Calculated properties

PET-OMat-S+D3(BJ) (machine-learned potential) gives B3P2As in Imm2 an average volume per atom of 12.1 A^3/atom. DFT-PBE predicts that monoclinic Cu3NaF7 in C2/c (remark: doubtful) has an average volume per atom of 12.8 A^3/atom. Measurements on it find a volume of 12.06 Å³/atom (diffraction). rev-vdW-DF2 gives trigonal ordered TaWSe2.5Te1.5 in P3m1 (+4.5% (0001) biaxial strain) an average volume per atom of 24.7 A^3/atom. revTPSS gives zinc-blende gallium mononitride in F-43m an average volume per atom of 11.5 A^3/atom. Experiment gives GaN (P63mc) a volume of 11.52 Å³/atom (diffraction). DFT-PBE gives Chevrel-phase CoMo6Se8 an average volume per atom of 20.0 A^3/atom. DFT-PBE gives monoclinic Pt3HfSi4 in Pm an average volume per atom of 16.3 A^3/atom. DFT-PBE gives Hf5Zr2N7 in C2/m (at 9 GPa) an average volume per atom of 11.4 A^3/atom. SevenNet-l3i5 (machine-learned potential) predicts that NiTiO3 in R3c has an average volume per atom of 10.4 A^3/atom. As measured, NiTiO3 (R-3) has a volume of 10.11 Å³/atom (diffraction). DFT-PBEsol gives orthorhombic barium monosilicide in Cmcm an average volume per atom of 30.4 A^3/atom. Experiment gives BaSi (Cmcm) a volume of 30.97 Å³/atom (diffraction). DFT-r2SCAN predicts that hexagonal La2BeSb2Te in P-6m2 has an average volume per atom of 39.0 A^3/atom. MACE-MPA-0 (machine-learned potential) gives monoclinic Co4B3 in C2/c (-1.5% (100) biaxial strain) an average volume per atom of 8.1 A^3/atom. PBE+D3 gives Te in C2/m an average volume per atom of 31.9 A^3/atom. Measurements on Te (P3221) find a volume of 33.77 Å³/atom (diffraction). MACE-MPA-0 (machine-learned potential) predicts that monoclinic SnGeSi in Cm (-0.8% (001) biaxial strain) has an average volume per atom of 25.6 A^3/atom. PET-OMAD-S (machine-learned potential) gives orthorhombic AlGa2As3 in Imm2 (-1.5% (001) biaxial strain) an average volume per atom of 22.4 A^3/atom. rev-vdW-DF2 gives trigonal PbSi5C5Sn in P3m1 (under an applied pressure of 4 GPa) an average volume per atom of 13.1 A^3/atom. PET-OMat-S (machine-learned potential) gives rhombohedral ordered In0.5Ga0.5AlSe3 in R3 an average volume per atom of 22.7 A^3/atom. PW91 predicts that NiRuAl2 in P4/mmm has an average volume per atom of 13.0 A^3/atom. PET-OMat-S (machine-learned potential) predicts that orthorhombic Fe4Co in Fmmm has an average volume per atom of 11.5 A^3/atom. DFT (LDA) gives trigonal Ga3PAsSb in P3m1 an average volume per atom of 23.1 A^3/atom. PBE+U predicts that orthorhombic Nb2Mn2BaO9 in Cmc2_1 has an average volume per atom of 13.8 A^3/atom. DFT-PBEsol predicts that Sc2Te3 in C2/c (+3% biaxial strain in the (001) plane) has an average volume per atom of 26.0 A^3/atom. In the lab, unstrained Sc2Te3 (Fddd) shows a volume of 29.41 Å³/atom (298 K, diffraction). DFT-PBE predicts that ZrSi5N8 in Pm has an average volume per atom of 11.7 A^3/atom. DFT-PBE gives orthorhombic Zn2Ba in Imma (-1% (001) biaxial strain) an average volume per atom of 28.6 A^3/atom. DFT-PBE predicts that cubic zinc telluride in F-43m has an average volume per atom of 29.5 A^3/atom. Measurements on it find a volume of 28.22 Å³/atom (diffraction). DFT (LDA) predicts that orthorhombic RhCa2O4 in Cmce (remark: doubtful) has an average volume per atom of 11.8 A^3/atom. DFT-PBEsol gives Chevrel-phase Mo6LiSe8 an average volume per atom of 19.7 A^3/atom. DFT-PBE predicts that rhombohedral ordered Ga0.5Al0.5Sb in R3m has an average volume per atom of 30.1 A^3/atom. MACE-MPA-0 (machine-learned potential) gives LuRh2As2 in P4/nmm (remark: doubtful: it relaxed to a cell whose proportions differ from the given one's by over 8%) an average volume per atom of 17.8 A^3/atom. DFT-PBEsol gives Cd2Hg3Se2Te3 in Imm2 an average volume per atom of 32.1 A^3/atom. DFT-r2SCAN gives cubic nickel monoselenide in F-43m an average volume per atom of 18.4 A^3/atom. Measurements on NiSe (P63/mmc) find a volume of 15.55 Å³/atom (diffraction). SevenNet-0 (machine-learned potential) predicts that Tl2CO3 in C2/m (+3% biaxial strain in the (010) plane) (remark: doubtful: it relaxed to a cell whose proportions differ from the given one's by over 8%) has an average volume per atom of 19.4 A^3/atom. DFT (LDA) predicts that Cu3Sn in P63/mmc (-1% biaxial strain in the (0001) plane) has an average volume per atom of 13.2 A^3/atom. In experiments on unstrained Cu3Sn (Cmcm), the volume is 14.28 Å³/atom (293 K, diffraction).